Computed values

hexagonal SnGe (P6_3mc), at 4.5 GPa
functional: AM05
calculated energy band gap: 0.00 eV

tetragonal Ga4N3Bi (P-4m2)
functional: LAK
calculated energy band gap: 0.00 eV

tin monosulfide (SnS), 2D slab
functional: r²SCAN
remark: doubtful: it relaxed to a cell whose proportions differ from the given one's by over 8%
calculated energy band gap: 1.92 eV

molybdenum ditelluride (MoTe2), 2D slab, +2% uniaxial strain in its plane, at right angles to a shortest lattice vector, other dimensions held
functional: GGA-PBE
calculated energy band gap: 0.00 eV

trigonal W2Mo2S3Se5 (P3m1)
functional: HSE03
calculated energy band gap: 0.86 eV

rhombohedral Sn5Ge2Si3 (R3m), +1.5% uniaxial strain along [0001]
functional: PBEsol+SOC
calculated energy band gap: 0.00 eV

rhombohedral SnSiGe2 (R3m), +3% biaxial strain in the (0001) plane
functional: DFT-LDA
calculated energy band gap: 0.00 eV

tetragonal magnesium metagermanate (MgGeO3) (I4/mcm)
functional: HSE06@PBE
calculated energy band gap: 3.74 eV
experimental value: MgGeO3 (Pbca): optical gap = 5.68 eV (polycrystal, 295 K, diffuse reflectance)

trigonal Ga7AlAs8 (P3m1)
functional: GGA-PBE
calculated energy band gap: 0.55 eV

P-gold(I) bromide, +2.4% biaxial strain in the (001) plane, other dimensions held
functional: HSE
calculated energy band gap: 2.35 eV

half-Heusler ScPtSb
functional: HSEsol
calculated energy band gap: 0.97 eV

tetragonal calcium fluoride (CaF2) (P4_2/mnm), at 2.5 GPa
functional: HSE06@PBE
calculated energy band gap: 9.27 eV
experimental value: CaF2 (Fm-3m) at ambient pressure: band gap = 11.8 eV (indirect)

tetragonal Ca3PbF8 (P4/mmm), +3.6% shear strain between [110] and [001]
functional: r²SCAN
calculated energy band gap: 5.02 eV

trigonal gadolinium scandate (GdScO3) (P3m1)
functional: HSEsol
calculated energy band gap: 5.13 eV

monoclinic lanthanum tantalate
functional: DFT-LDA
calculated energy band gap: 3.40 eV

orthorhombic Al4P3As (Amm2)
functional: HSE06@PBE
calculated energy band gap: 2.02 eV

hexagonal B2NP (P-6m2)
functional: HSE
calculated energy band gap: 0.76 eV

lead(II) oxide (PbO), 2D slab, on the lattice of SnO
functional: LDA (VWN)
calculated energy band gap: 3.10 eV

monoclinic Y6ScInN8 (C2/m), +5.4% shear strain between [001] and [010]
functional: GGA-PBE
calculated energy band gap: 0.49 eV

rhombohedral MgZnGe2O6 (R3), on the lattice of MgZnSn2O6
functional: HSE
calculated energy band gap: 3.62 eV

tetragonal Pb2TiSnO6 (P4mm)
functional: PBEsol+U
calculated energy band gap: 1.72 eV

monoclinic Sn2Si3O10 (C2), on the lattice of Ge2Si3O10
functional: HSE06@PBE
calculated energy band gap: 5.31 eV

AlB2N3 (Cm), +2.4% biaxial strain in the (001) plane, other dimensions held
functional: HSE06@PBE
calculated energy band gap: 4.22 eV

beta-magnesium arsenide (P-3m1), +2% biaxial strain in the (10-10) plane, other dimensions held
functional: GW (G0W0 from PBE)
remark: doubtful: the k-points may have missed a band edge, or a crossing of bands
calculated energy band gap: 1.30 eV
experimental value: unstrained Mg3As2 (cubic, Ia-3): band gap = 2.6 eV

trigonal InNbC2 (P3m1), P3m1 order with 12% unlike pairs
functional: GGA-PBEsol
calculated energy band gap: 0.00 eV

monoclinic PbS2O5 (P2_1/c)
functional: HSE
calculated energy band gap: 5.11 eV

Sn3C2Ge (P3m1)
functional: DFT-LDA
calculated energy band gap: 0.00 eV

monoclinic Cd2SSe (C2/m)
functional: PW91
remark: doubtful: the gap is so narrow that the bands may be crossed or inverted
calculated energy band gap: 0.13 eV

hexagonal RbSr2AsBr2 (P-6m2)
functional: GGA-PBEsol
calculated energy band gap: 0.51 eV

trigonal PbHgS2 (P3m1), on the lattice of PbHgSe2
functional: rVV10
calculated energy band gap: 0.32 eV

LiNbO3-type lithium tantalate, -1.2% biaxial strain in the (0001) plane
functional: GGA-PBE
calculated energy band gap: 3.74 eV
experimental value: unstrained LiTaO3 (R3c): band gap = 4.5 eV (UV absorption edge)

β-lead fluoride
functional: r²SCAN
calculated energy band gap: 4.93 eV
experimental value: band gap = 5.0 eV (CaF2 type, approximate)